CsLiCl2 in P4/nmm was studied in r2SCAN0, where its calculated direct band gap equals 7.82 eV, its crystallographic density D_x equals 3.09 g/cm3 and its decomposition energy ΔE_d (compound minus competing phases) equals 8 meV/atom.
Within DFT-r2SCAN, BaCr₂Te₄ in No. 12 is found to have a formation energy per atom of -0.9 eV atom⁻¹.
Within DFT-r2SCAN, TiH in No. 225 is found to have a crystallographic density D_x of 4.46 g/cm3, a cohesion energy of 3.87 eV atom⁻¹ and a D(E_F) of 0.777 per eV per atom.
Mg₃Ti₂O₇ in No. 2 was studied in HSEsol, where its formation energy per atom equals -3.1 eV atom⁻¹.
Within DFT-HSE06, ScHS in No. 187 is found to have a calculated E_gap of 1.7 eV.
K₂TcI₆ in No. 225 was studied in r2SCAN+rVV10, where its max. atomic moment equals 2.34 Bohr magnetons, its spontaneous magnetization equals 0.00 T and its energetic preference for ferromagnetism over the lowest-lying alternative ordering equals -19 meV per magnetic atom.
Within r2SCAN+rVV10, Ag₃VS₄ in No. 31 is found to have a crystallographic density D_x of 4.83 g/cm3, a decomposition energy ΔE_d (compound minus competing phases) of -7 meV/atom and a cohesion energy of 3.81 eV atom⁻¹.
Within DFT-r2SCAN, Pd₃Ge in No. 82 is found to have a formation energy per atom of -0.4 eV atom⁻¹.
CsAu in No. 225 was studied in r2SCAN+rVV10, where its calculated direct band gap equals 2.14 eV.
Rb₂CaH₄ in No. 139 was studied in r2SCAN+rVV10, where its mean atomic volume equals 21 A^3/atom. In experiments on Rb2CaH4 (I4/mmm), the volume is 21.43 Å³/atom (diffraction).
Within DFT-r2SCAN, LaYNiO4 in Cmc21 is found to have a mean atomic volume of 13 A^3/atom.
monoclinic Cu₂GeS₃ was studied in r2SCAN+rVV10, where its crystallographic density D_x equals 4.54 g/cm3, its decomposition energy ΔE_d (compound minus competing phases) equals 8 meV/atom and its cohesion energy equals 4.01 eV atom⁻¹. Experiment gives it a density of 4.413 g/cm³ (monoclinic, calculated from X-ray cell).
Os₄Pd₂P₃ in No. 139 was studied in DFT-r2SCAN, where its formation energy per atom equals -0.2 eV atom⁻¹.
MoO(OH) in No. 36 was studied in r2SCAN+U, where its crystallographic density D_x equals 5.04 g/cm3 and its decomposition energy ΔE_d (compound minus competing phases) equals 11 meV/atom.
RbAuTiTe3 in P21/m was studied in r2SCAN+rVV10, where its bulk modulus B_0 equals 30 GPa.
Within DFT-r2SCAN, CuAlF5 in Pmmm is found to have a mean atomic volume of 11 A^3/atom.
Within DD-r2SCANH with spin-orbit coupling, ordered In₀.₅Al₀.₅P in No. 8 is found to have a calculated E_gap of 2.6 eV. As measured, In0.5Al0.5P (alloy, F-43m) has a smallest direct gap of 2.69 eV (film, 5 K).
Within r2SCAN+U, NiWF₆ in No. 148 is found to have a mean atomic volume of 13 A^3/atom.
Within DFT-r2SCAN, Co₂MoGa in No. 225 is found to have an elastic shear modulus of 91 GPa and a Young's modulus of elasticity of 240 GPa.
Within r2SCAN+rVV10, NaAcSe₂ in No. 164 is found to have a mean atomic volume of 31 A^3/atom.
UOsSi in No. 194 was studied in DFT-r2SCAN, where its formation energy per atom equals -0.5 eV atom⁻¹.
Within DFT-r2SCAN, Sr₂SbI in No. 166 is found to have a formation energy per atom of -1.6 eV atom⁻¹.
LuVGe in No. 139 (transition: Néel) was studied in PBE linear response, where its Weiss temperature from linear-response exchange parameters equals -825 K, its linear-response magnon bandwidth W equals 229 meV and its spin-wave speed c from linear-response exchange parameters equals 63.3 km s⁻¹.
Na₃UF₈ in No. 139 was studied in r2SCAN+U, where its crystallographic density D_x equals 4.83 g/cm3 and its decomposition energy ΔE_d (compound minus competing phases) equals -31 meV/atom.
RbSi₃As₃ in No. 10 was studied in DFT-r2SCAN, where its net magnetic moment μ equals 0.0 μ_B/atom.
MgNi₂MnO₄ in No. 3 was studied in r2SCAN+U, where its mean atomic volume equals 10 A^3/atom.
Within r2SCAN+rVV10, Ag₅AsSe₄I₂ in No. 38 is found to have a crystallographic density D_x of 6.27 g/cm3, a decomposition energy ΔE_d (compound minus competing phases) of 28 meV/atom and a cohesion energy of 2.86 eV atom⁻¹.
PbAlF₇ in No. 67 was studied in r2SCAN+rVV10, where its crystallographic density D_x equals 5.86 g/cm3, its decomposition energy ΔE_d (compound minus competing phases) equals 47 meV/atom and its cohesion energy equals 4.31 eV atom⁻¹.
Within DFT-r2SCAN, Pm₂Ac₃AsS₃ in No. 156 is found to have a mean atomic volume of 30 A^3/atom.
Within G0W0 from HSE06, half-Heusler LiMgBi in F-43m (start: HSE06) is found to have a lowest direct QP gap from one-shot GW starting from HSE06 of 1.51 eV and a smallest vertical gap relative to the band gap E_g, both from HSE06-based G₀W₀ of 0.00 eV. Experiment gives LiMgBi (F-43m) a band gap of 0.4 eV (antifluorite type).
Within DFT-HSE06, Lu₃PS₃ in No. 221 is found to have a calculated E_gap of 0.9 eV.
Within r2SCAN+U, BaYb2NiO5 in Immm is found to have a formation energy per atom of -2.9 eV atom⁻¹.